First-principles data

Pb$_{4}$SnS$_{4}$Te (R3m, #160), under uniaxial strain of +4.5% in the [010] direction, other dimensions fixed by LDA (remark: doubtful: the gap is so narrow that the bands may be crossed or inverted) → calculated min. direct gap 0.144 eV
alpha-cristobalite-like carbon dioxide, under uniaxial strain of +1.5% in the [001] direction, other dimensions fixed by PBE → directionally averaged hole effective mass (harmonic mean) 1.488 mₑ
ZrGe$_{3}$O$_{8}$ (Pmmm, #47) by PBEsol → ρ 5.839 g/cm^3, average nearest-neighbor distance ⟨d$_{NN}$⟩ 1.914 Å, cell parameter a 2.971 Å, lattice parameter b 6.437 Å, lattice parameter c 6.499 Å, mean bond length between the Ge site and its 6 nearest neighbours 1.931 Å
TaNbV$_{2}$O$_{10}$ (Pm, #6) by PBE → minimum distance from V to its nearest neighbors 1.640 Å, distance from vanadium to the furthest atom in its first coordination sphere 1.990 Å
rhombohedral barium titanate, -1.5% [0001] uniaxial strain by RPBE (remark: without LO-TO splitting) → highest phonon wavenumber at q = 0 (without LO–TO splitting) 550 cm⁻¹ [experimental value: unstrained BaTiO3 (R3m): highest zone-centre phonon = 522 cm⁻¹ (single crystal, Raman scattering)]
ordered W$_{0.125}$Mo$_{0.875}$N (P$\bar{6}$m2, #187), under uniaxial strain of -3% in the [1$\bar{1}$00] direction, other dimensions fixed by PBEsol → calculated energy band gap 0.00 eV
YScMn$_{2}$O$_{6}$ (P$\bar{3}$m1, #164) by PBEsol → magnetic moment 0.78 μB per atom
CuPt-ordered Ga$_{0.5}$Al$_{0.5}$As (R3m, #160), +1.5% [0001] uniaxial strain by PBEsol0 (remark: doubtful: the k-mesh, or the interpolation on it, may be too coarse) → calculated min. direct gap 2.237 eV
ScPbSe2I (I-4m2) by PBEsol (remark: without LO-TO splitting) → highest phonon wavenumber at q = 0 (without LO–TO splitting) 245 cm⁻¹
CsCl-type MgSc, +1% [110] uniaxial strain by LDA (remark: without LO-TO splitting) → highest phonon wavenumber at q = 0 (without LO–TO splitting) 279 cm⁻¹
cubic zirconium nitride by rev-vdW-DF2 → volume 12.0 Å3/atom [experimental value: volume = 11.99 Å³/atom (diffraction)]
ZnTi$_{2}$P$_{2}$Cl$_{2}$ (Cm, #8) by vdW-DF-cx+U → electronic density of states near the Fermi level (within about 0.2 eV) 0.579 states/eV per atom
CSi$_{7}$ (Pmm2, #25) by SevenNet-l3i5 (machine-learned potential) → bulk modulus B$_{0}$ 94 GPa
Sc$_{2}$InBiO$_{6}$ (Cm, #8) by SCAN → m$_{e}$* 1.42 mₑ
CrNbVN3 (P-62m) by LAK → magnetic moment 0.19 μB per atom
orthorhombic ditungsten carbide by PBE (remark: doubtful: it includes the strain energy of another functional's geometry) → formation enthalpy -0.05 eV atom⁻¹ [experimental value: W2C (P-3m1): formation enthalpy = -26.4 kJ/mol (298 K)]
HfMoSe4 (P-3m1) by rev-vdW-DF2 → electronic density of states near the Fermi level (within about 0.4 eV) 0.183 states/eV per atom
Ni$_{2}$CuIn (F$\bar{4}$3m, #216) by r2SCAN+rVV10 → electronic density of states near the Fermi level (within about 0.2 eV) 0.572 states/eV per atom, average electron speed at the Fermi level 5.871 10⁵ m/s
Si3P4 (P63/m), at 4 GPa by HSE06+D3(BJ) → calculated min. direct gap 0.587 eV
NbTi$_{3}$O$_{8}$ (C2/m, #12), -1.2% equibiaxial strain in (001) by LAK (remark: doubtful) → electronic density of states near the Fermi level (within about 0.4 eV) 0.338 states/eV per atom
In2PAs (P-4m2) by r²SCAN (remark: without LO-TO splitting) → highest phonon wavenumber at q = 0 (without LO–TO splitting) 298 cm⁻¹
SbFeO3 (R3m) by PET-OMat-S (machine-learned potential) → volume 13.8 Å3/atom
SnGeSeTe (Pmm2, #25), +1.5% equibiaxial strain in (001), other strain components zero by PBE → strain energy per atom 4.000 meV/atom, mean biaxial stress (tension positive) 1.427 GPa
Al$_{3}$As$_{2}$Sb (P3m1, #156) by r²SCAN → formation enthalpy -0.47 eV atom⁻¹
ordered GaP$_{0.2}$As$_{0.8}$ (R3m, #160), -1% equibiaxial strain in (0001) by PBEsol → directionally averaged hole effective mass (harmonic mean) 0.086 mₑ
HfTaCSi (R3m), -1.2% biaxial strain in the (0001) plane by PET-MAD-S 1.6 (machine-learned potential) → volume 14.4 Å3/atom
tetragonal chromium monoboride (I4$_{1}$/amd, #141) by revTPSS → volume 8.1 Å3/atom [experimental value: CrB (Cmcm): volume = 8.55 Å³/atom (diffraction)]
NaCu$_{3}$O$_{2}$ (R$\bar{3}$m, #166) by PBEsol+D3(BJ) → calculated energy band gap 1.31 eV
Sc$_{2}$Ga$_{2}$SbN$_{5}$ (I$\bar{4}$m2, #119) by PBEsol → calculated energy band gap 0.27 eV
Au$_{4}$Al$_{5}$Zn$_{3}$ (P$\bar{4}$2m, #111) by r2SCAN+SOC → electronic density of states near the Fermi level (within about 0.4 eV) 0.315 states/eV per atom
Ga$_{2}$AlSb$_{3}$ (Cc, #9) by PBE → volume 29.9 Å3/atom
SrFe$_{2}$P$_{2}$ (I4/mmm, #139), cell parameters taken from SrFe$_{2}$As$_{2}$ by LDA → electronic density of states near the Fermi level (within about 0.2 eV) 0.452 states/eV per atom